{"compound": "Ti4Nb2In", "space_group": "C2/m", "method": "DFT-r2SCAN", "average volume per atom [Å^3/atom]": 18.2}
{"compound": "Ce2RhSi3", "space_group": "P6/mmm", "observed": "Ce2RhSi3 (P-62c): volume 20.79 Å³/atom (diffraction)", "method": "DFT-r2SCAN", "average volume per atom [Å^3/atom]": 20.6}